Compound; Symmetry; Case; experiment; Theory; Remark; Result
skutterudite iridium triantimonide; -; -; -; HSE06 hybrid DFT; -; "calculated widest gap near the Fermi level 0.736 eV; calculated gap between filled and empty levels 0.736 eV"
rhombohedral YAlO3 (yttrium orthoaluminate); R32, no. 155; zirconium-on-yttrium substitution (Zr_{Y}), 1 out of 8; -; r2SCAN meta-GGA; -; "calculated widest gap near the Fermi level 3.613 eV; calculated gap between filled and empty levels 1.218 eV"
antifluorite lithium selenide; -; -; -; DFT (PBE); -; "calculated widest gap near the Fermi level 2.981 eV; calculated gap between filled and empty levels 2.981 eV"
rhombohedral C6Si5Sn; R3, no. 146; indium-on-silicon substitution (In_{Si}) (site 1 of 3), dopant: In, 20%; -; PBE+D3(BJ); -; "calculated widest gap near the Fermi level 2.092 eV; calculated gap between filled and empty levels 0.000 eV"
Cd4S3Se; Pmm2; -; -; r²SCAN+D4; -; "calculated widest gap near the Fermi level 1.331 eV; calculated gap between filled and empty levels 1.331 eV"
rhombohedral ordered Ba0.5Sr0.5FI; R-3m, no. 166; -; -; DFT-LDA; -; "calculated widest gap near the Fermi level 1.875 eV; calculated gap between filled and empty levels 1.875 eV"
trigonal ordered W0.25Mo0.75SeTe; P3m1, no. 156; neutral antisite tungsten on the molybdenum sublattice (W_{Mo}) (site 3 of 3), 36-atom supercell; -; r2SCAN meta-GGA; -; "calculated widest gap near the Fermi level 0.515 eV; calculated gap between filled and empty levels 0.515 eV"
orthorhombic O8SnTi3; Immm, no. 71; -; -; HSE06 hybrid DFT; -; "calculated widest gap near the Fermi level 3.309 eV; calculated gap between filled and empty levels 3.309 eV"
trigonal ordered MoSe1.5Te0.5; P3m1, no. 156; -; MoSe1.5Te0.5 (alloy, P63/mmc): optical gap = 1.42 eV (1 layer, photoluminescence peak); DFT (PBE); -; "calculated widest gap near the Fermi level 0.326 eV; calculated gap between filled and empty levels 0.326 eV"
orthorhombic AlGa2Sb3; C222_1, no. 20; magnesium-on-gallium substitution (Mg_{Ga}) (site 1 of 2), dopant: Mg, 25%; -; rSCAN; -; "calculated widest gap near the Fermi level 0.669 eV; calculated gap between filled and empty levels 0.000 eV"
hexagonal CsLuS2; P6_3/mmc, no. 194; neutral lutetium vacancy (V_{Lu}), 32-atom supercell; -; HSE06 hybrid DFT; doubtful; "calculated widest gap near the Fermi level 2.625 eV; net spin moment of the cell 0.488 μB; largest spin moment on one atom 0.058 μB"
rhombohedral ordered Sn0.2Si0.8C; R3m, no. 160; aluminum-on-silicon substitution (Al_{Si}) (site 4 of 4), 1 out of 16; -; DFT (PBE); -; "calculated widest gap near the Fermi level 1.341 eV; calculated gap between filled and empty levels 0.000 eV"
tetragonal GaO6SbSr2; P4/mbm, no. 127; neutral oxygen vacancy (V_{O}) (next to 1 Ga and 1 Sb), 40-atom supercell; undoped GaO6SbSr2 (B-site ordered tetragonal double perovskite, I4/m): band gap = 3.83 eV (powder, 300 K, diffuse reflectance); r2SCAN meta-GGA; doubtful; calculated widest gap near the Fermi level 2.152 eV
CuPt-ordered In0.5Al0.5P; -; neutral indium vacancy (V_{In}), 28-atom supercell; In0.5Al0.5P (alloy, F-43m): smallest direct gap = 2.61 eV (film, 6e+17 carriers per cm³, p-type cladding layer in laser structure, photoreflectance); DFT (PBE); doubtful: the moment doesn't fit the electron count, so bands are partly filled on this k-mesh; "calculated widest gap near the Fermi level 1.208 eV; calculated gap between filled and empty levels 0.000 eV"
rhombohedral KO3Pd2; R-3m, no. 166; sodium-on-potassium substitution (Na_{K}), 1 out of 8; -; revPBE; -; "calculated widest gap near the Fermi level 0.212 eV; calculated gap between filled and empty levels 0.212 eV"
tetragonal ordered Mg0.4Zn0.6O; I-4m2, no. 119; -; Mg0.4Zn0.6O (alloy, wurtzite, P63mc): optical gap = 4.35 eV (film, 298 K, approximate, excitonic absorption edge, barrier layers, optical transmittance); DFT (PBEsol); -; "calculated widest gap near the Fermi level 1.333 eV; calculated gap between filled and empty levels 1.333 eV"
Hf3S4Se2; -; nanosheet; -; HSE06 hybrid DFT; -; "calculated widest gap near the Fermi level 1.733 eV; calculated gap between filled and empty levels 1.733 eV"
trigonal S5SeZn6; P3m1, no. 156; gallium-on-zinc substitution (Ga_{Zn}) (site 4 of 6), 1 out of 18; -; PBE+D3(BJ); -; "calculated widest gap near the Fermi level 1.188 eV; calculated gap between filled and empty levels 0.000 eV"
PbCdTe2; R-3m; neutral Pb vacancy, 28-atom cell; -; PBEsol0; doubtful; calculated widest gap near the Fermi level 0.862 eV
Ga6Al2P7As; P3m1; neutral Ga vacancy (site 5 of 6), 48-atom cell; -; r2SCAN meta-GGA; doubtful; calculated widest gap near the Fermi level 1.060 eV
orthorhombic ordered Ga0.25Al0.75As; Amm2, no. 38; neutral antisite aluminum on the gallium sublattice (Al_{Ga}), 64-atom supercell; undoped Ga0.25Al0.75As (alloy, F-43m): band gap = 2.0 eV (300 K, indirect, Schottky barrier photoresponse); HSE06 hybrid DFT; -; "calculated widest gap near the Fermi level 2.056 eV; calculated gap between filled and empty levels 2.056 eV"
rhombohedral CaCdF4; R-3m, no. 166; -; -; DFT-LDA; -; "calculated widest gap near the Fermi level 4.152 eV; calculated gap between filled and empty levels 4.152 eV"
MgCd2Te3; P3m1; -; -; DFT (PBE); -; "calculated widest gap near the Fermi level 0.989 eV; calculated gap between filled and empty levels 0.989 eV"
SeTeW; -; niobium-on-tungsten substitution (Nb_{W}) in a sheet, 1 out of 12; -; r2SCAN meta-GGA; -; "calculated widest gap near the Fermi level 1.302 eV; calculated gap between filled and empty levels 0.000 eV"